First-principles data

zinc-blende FeN (space group F-43m); PBEsol; volume per atom: 9.1 Å3/atom; vs experiment: volume = 9.99 Å³/atom (diffraction)
CaKAs (space group P4/nmm); MACE-MPA-0 (machine-learned potential); volume per atom: 33.0 Å3/atom
Sn₂Pd₄Mg (space group R3̄m); r2SCAN+SOC; volume per atom: 18.0 Å3/atom
GaIn₈Si (space group P1); HISS; volume per atom: 24.7 Å3/atom
MoWTa₂P₄ (space group P6̄m2); PBEsol; volume per atom: 14.8 Å3/atom
PtCu₃Ni₄Co₂ (space group C2); EAM (force field); volume per atom: 11.4 Å3/atom
Ga₃InAsSb₃ (space group Cm); PET-MAD-S 1.6 (machine-learned potential); volume per atom: 23.6 Å3/atom
scandium aluminate (space group Pm3̄m); MACE-MPA-0 (machine-learned potential); volume per atom: 9.6 Å3/atom; vs experiment: ScAlO3 (Pnma): volume = 9.30 Å³/atom (293 K, diffraction)
Zn₂AgLa (space group Pnma); r2SCAN; volume per atom: 20.8 Å3/atom
Mn₃Mo₂V (space group P4/mmm); SevenNet-l3i5 (machine-learned potential); volume per atom: 12.7 Å3/atom
Zn₃Rh₄Sb (space group I4/mmm); r2SCAN+D3(BJ); volume per atom: 13.9 Å3/atom
Rb2GeCl3Br (space group Fmm2); HSE06; volume per atom: 33.5 Å3/atom
NaLiO2 (space group Cmcm); SevenNet-l3i5 (machine-learned potential); volume per atom: 11.7 Å3/atom
Sc₁₀SbAs₇Se₂ (space group Pm); r2SCAN; volume per atom: 21.0 Å3/atom
RhBa₂H₅ (space group I4mm); HSE06; volume per atom: 16.1 Å3/atom
InAu₁₂Sb₃ (space group Fmm2); r2SCAN; volume per atom: 19.2 Å3/atom